GGA-PBEsol predicts that silver(I) tellurite (space group C2/m, No. 12) (-2% uniaxial strain along [100]) has a unit cell dimension a of 11.32 angstrom, a unit-cell parameter b of 6.191 angstrom, a c-axis lattice parameter of 7.402 angstrom, a density of 5.937 g/cm³, an average distance from each atom to its closest neighbor of 2.012 angstrom and a minimum first-shell distance around Ag of 2.049 angstrom. r²SCAN gives RbPbI₂Br (space group Pmmm, No. 47) (at 6 GPa) a unit cell dimension a of 3.992 angstrom, a unit-cell parameter b of 5.512 angstrom, a c-axis lattice parameter of 8.151 angstrom, a density of 5.800 g/cm³, an average distance from each atom to its closest neighbor of 3.104 angstrom and a minimum first-shell distance around Pb of 2.756 angstrom. PBE+U predicts that BiMnAl₂O₆ (space group R3, No. 146) has a unit cell dimension a of 5.236 angstrom and a c-axis lattice parameter of 13.49 angstrom. GGA-PBEsol gives Al₄PAsSb₂ (space group Cm, No. 8) (-1% biaxial strain in the (100) plane) a unit cell dimension a of 13.88 angstrom, a unit-cell parameter b of 4.107 angstrom, a c-axis lattice parameter of 7.109 angstrom, a density of 3.804 g/cm³, an average distance from each atom to its closest neighbor of 2.465 angstrom and a minimum first-shell distance around As of 2.459 angstrom. LDA gives a free-standing 2D crystal of Ga₄N₃Cl₃ (+1% uniaxial strain along a shortest lattice vector) a unit cell dimension a of 3.259 angstrom, a unit-cell parameter b of 16.02 angstrom, an average distance from each atom to its closest neighbor of 1.944 angstrom, a thickness excluding van der Waals radii of 5.527 angstrom, a minimum first-shell distance around Cl of 2.107 angstrom and a longest Cl bond length in the first coordination shell of 2.281 angstrom. r²SCAN gives SiC5 (space group P3m1) a unit cell dimension a of 2.726 angstrom, a c-axis lattice parameter of 6.744 angstrom, a density of 3.371 g/cm³ and an average distance from each atom to its closest neighbor of 1.589 angstrom. GGA-PBE gives Sr₂PbSnO₆ (space group C2/m, No. 12) a unit cell dimension a of 10.19 angstrom, a unit-cell parameter b of 5.893 angstrom, a c-axis lattice parameter of 5.941 angstrom, a density of 6.805 g/cm³, an average distance from each atom to its closest neighbor of 2.185 angstrom and an interaxial angle β in the conventional cell of 125.2 deg. GGA-PBEsol gives TaNbW₂Mo₂ (space group Amm2, No. 38) (-1% uniaxial strain along [010]) a unit cell dimension a of 3.185 angstrom, a unit-cell parameter b of 4.474 angstrom, a c-axis lattice parameter of 13.52 angstrom, a density of 14.37 g/cm³, an average distance from each atom to its closest neighbor of 2.718 angstrom and a minimum first-shell distance around Ta of 2.746 angstrom. GGA-PBEsol gives MgCdCu2O4 (space group Pm) (Pm order with 62% unlike pairs) a unit cell dimension a of 5.281 angstrom, a unit-cell parameter b of 3.320 angstrom, a c-axis lattice parameter of 5.621 angstrom, a density of 5.556 g/cm³ and an average distance from each atom to its closest neighbor of 1.967 angstrom. r²SCAN predicts that ordered Ta₀.₅Nb₀.₅N (space group Pmma, No. 51) (-0.5% uniaxial strain along [010]) has a unit cell dimension a of 5.613 angstrom, a unit-cell parameter b of 2.947 angstrom, a c-axis lattice parameter of 5.138 angstrom, a density of 11.80 g/cm³, an average distance from each atom to its closest neighbor of 2.207 angstrom and a minimum first-shell distance around Ta of 2.206 angstrom. GGA-PBEsol gives ordered Hf₀.₂₅Ti₀.₇₅N (space group C2/m, No. 12) (-2.4% biaxial strain in the (100) plane) a unit cell dimension a of 10.22 angstrom, a unit-cell parameter b of 2.967 angstrom, a c-axis lattice parameter of 10.26 angstrom, a density of 8.192 g/cm³, an average distance from each atom to its closest neighbor of 2.081 angstrom and a minimum first-shell distance around Hf of 2.141 angstrom. GGA-PBE gives Pt2GeSi (space group Pmc21) a unit cell dimension a of 3.687 angstrom, a unit-cell parameter b of 6.098 angstrom, a c-axis lattice parameter of 5.749 angstrom, a density of 12.61 g/cm³, an average distance from each atom to its closest neighbor of 2.450 angstrom and a minimum first-shell distance around Ge of 2.522 angstrom. GGA-PBE predicts that ordered Cd₀.₅Hg₀.₅Se (space group P4̄m2, No. 115) has a unit cell dimension a of 4.415 angstrom, a c-axis lattice parameter of 6.223 angstrom, a density of 6.446 g/cm³, an average distance from each atom to its closest neighbor of 2.695 angstrom, a minimum first-shell distance around Se of 2.689 angstrom and a longest Se bond length in the first coordination shell of 2.713 angstrom. r²SCAN gives Ba₂TiPbO₆ (space group P4/mmm, No. 123) a unit cell dimension a of 5.841 angstrom, a c-axis lattice parameter of 4.169 angstrom, a density of 7.305 g/cm³ and an average distance from each atom to its closest neighbor of 2.189 angstrom. GGA-PBEsol predicts that Mg₂GaAl₃O₈ (space group Cm, No. 8) (-1.2% uniaxial strain along [010]) has a unit cell dimension a of 16.89 angstrom, a unit-cell parameter b of 3.076 angstrom, a c-axis lattice parameter of 5.433 angstrom, a density of 3.870 g/cm³, an average distance from each atom to its closest neighbor of 1.903 angstrom and a minimum first-shell distance around O of 1.756 angstrom. r²SCAN gives zinc pyroarsenate (space group C2/m, No. 12) (+2% biaxial strain in the (010) plane) a unit cell dimension a of 6.784 angstrom, a unit-cell parameter b of 8.291 angstrom, a c-axis lattice parameter of 4.903 angstrom, a density of 4.880 g/cm³, an average distance from each atom to its closest neighbor of 1.752 angstrom and a minimum first-shell distance around O of 1.687 angstrom. GGA-PBE predicts that ordered Ge₁.₅Si₁.₅N₄ (space group Cc, No. 9) (+0.75% biaxial strain in the (001) plane) has a unit cell dimension a of 8.140 angstrom, a unit-cell parameter b of 14.04 angstrom, a c-axis lattice parameter of 5.800 angstrom, a density of 4.152 g/cm³, an average distance from each atom to its closest neighbor of 1.771 angstrom and a minimum first-shell distance around Si of 1.733 angstrom. GGA-PBEsol gives NbW₃ (space group P4/mmm, No. 123) a unit cell dimension a of 4.492 angstrom, a c-axis lattice parameter of 3.177 angstrom, a density of 16.69 g/cm³, an average distance from each atom to its closest neighbor of 2.751 angstrom, a minimum first-shell distance around W of 2.751 angstrom and a longest W bond length in the first coordination shell of 2.751 angstrom. When unstrained LiAlO2 (α, R-3m) is measured, a = 2.8, c = 14.216 Å and the density is 3.4 g/cm³ (theoretical density). GGA-PBEsol predicts that alpha-lithium aluminium oxide (+1% uniaxial strain along [0001]) has a unit cell dimension a of 2.802 angstrom, a c-axis lattice parameter of 14.33 angstrom, a density of 3.371 g/cm³, an average distance from each atom to its closest neighbor of 1.966 angstrom, a minimum first-shell distance around O of 1.916 angstrom and a longest O bond length in the first coordination shell of 2.114 angstrom. PBE+U predicts that Cs₂Sb₂Fe₂O₇ (space group P3̄m1, No. 164) has a unit cell dimension a of 6.012 angstrom and a c-axis lattice parameter of 9.174 angstrom. Measurements on CuTaS3 (Pnma) find a = 9.49, b = 3.53, c = 11.82 Å (diffraction, on the paper's own axes). r²SCAN predicts that CuTaS3 (space group Pnma) (+1.5% biaxial strain in the (001) plane) has a unit cell dimension a of 9.695 angstrom, a unit-cell parameter b of 3.566 angstrom, a c-axis lattice parameter of 11.74 angstrom, a density of 5.574 g/cm³, an average distance from each atom to its closest neighbor of 2.278 angstrom and a minimum first-shell distance around S of 2.268 angstrom. When unstrained AlN (2H, P63mc) is measured, the density is 3.26 g/cm³. When unstrained AlN (zincblende, F-43m) is measured, a = 4.38 Å. GGA-PBEsol gives aluminium nitride (space group F4̄3m, No. 216) (+1.5% biaxial strain in the (111) plane) a unit cell dimension a of 4.414 angstrom, a density of 3.168 g/cm³, an average distance from each atom to its closest neighbor of 1.899 angstrom, a minimum first-shell distance around N of 1.899 angstrom, a longest N bond length in the first coordination shell of 1.915 angstrom and a (111) out-of-plane strain of -0.545 %. GGA-PBEsol predicts that In₃AlN₂Sb₂ (space group Pmm2, No. 25) has a unit cell dimension a of 3.298 angstrom, a unit-cell parameter b of 4.289 angstrom, a c-axis lattice parameter of 12.40 angstrom, a density of 6.088 g/cm³, an average distance from each atom to its closest neighbor of 2.268 angstrom and a minimum first-shell distance around Sb of 2.701 angstrom. PBE+D3(BJ) predicts that MgSnO₂ (space group P4mm, No. 99) has a unit cell dimension a of 3.868 angstrom, a c-axis lattice parameter of 4.596 angstrom, a density of 4.225 g/cm³, an average distance from each atom to its closest neighbor of 2.058 angstrom, a minimum first-shell distance around Sn of 2.218 angstrom and a longest Sn bond length in the first coordination shell of 2.218 angstrom. GGA-PBE gives ordered Ge₀.₇₅Si₀.₂₅ (space group P6₃mc, No. 186) a unit cell dimension a of 4.013 angstrom, a c-axis lattice parameter of 13.16 angstrom, a density of 4.451 g/cm³ and an average distance from each atom to its closest neighbor of 2.441 angstrom. GGA-PBE gives SnGe₂SiO₈ (space group Pmmm, No. 47) (+1% uniaxial strain along [010]) a unit cell dimension a of 2.932 angstrom, a unit-cell parameter b of 6.402 angstrom, a c-axis lattice parameter of 6.466 angstrom, a density of 5.746 g/cm³, an average distance from each atom to its closest neighbor of 1.883 angstrom and a minimum first-shell distance around Si of 1.799 angstrom. GGA-PBE predicts that Hf₃ZrTi₂N₆ (space group Pm, No. 6) has a unit cell dimension a of 5.472 angstrom, a unit-cell parameter b of 3.157 angstrom, a c-axis lattice parameter of 7.732 angstrom, a density of 10.03 g/cm³, an average distance from each atom to its closest neighbor of 2.199 angstrom and an interaxial angle β in the conventional cell of 90.15 deg. GGA-PBEsol gives Zr₂GeSiO₈ (space group I4̄, No. 82) a unit cell dimension a of 4.799 angstrom, a c-axis lattice parameter of 10.50 angstrom, a density of 5.650 g/cm³, an average distance from each atom to its closest neighbor of 1.787 angstrom, a minimum first-shell distance around O of 1.663 angstrom and a longest O bond length in the first coordination shell of 1.770 angstrom. PBE+U predicts that Cs2K2Co2O5 (space group P21/c) has a unit cell dimension a of 7.822 angstrom, a unit-cell parameter b of 5.867 angstrom, a c-axis lattice parameter of 10.22 angstrom and an interaxial angle β in the conventional cell of 95.90 deg. GGA-PBEsol gives BaAl₂ZrO₆ (space group R32, No. 155) (at 4 GPa) a unit cell dimension a of 5.300 angstrom, a c-axis lattice parameter of 12.96 angstrom, a density of 5.980 g/cm³, an average distance from each atom to its closest neighbor of 1.978 angstrom, a minimum first-shell distance around Ba of 2.469 angstrom and a longest Ba bond length in the first coordination shell of 2.831 angstrom. r²SCAN predicts that Lu₄Ti₃O₁₂ (space group R3̄, No. 148) (at 4 GPa) has a unit cell dimension a of 5.360 angstrom, a c-axis lattice parameter of 24.93 angstrom, a density of 8.318 g/cm³, an average distance from each atom to its closest neighbor of 1.981 angstrom, a minimum first-shell distance around O of 1.909 angstrom and a longest O bond length in the first coordination shell of 2.197 angstrom. PBE+D3(BJ) gives TaPt₄S₁₀ (space group C2/m, No. 12) (-2% biaxial strain in the (100) plane) a unit cell dimension a of 21.26 angstrom, a unit-cell parameter b of 3.469 angstrom, a c-axis lattice parameter of 7.764 angstrom, a density of 7.961 g/cm³, an average distance from each atom to its closest neighbor of 2.392 angstrom and a minimum first-shell distance around S of 2.372 angstrom.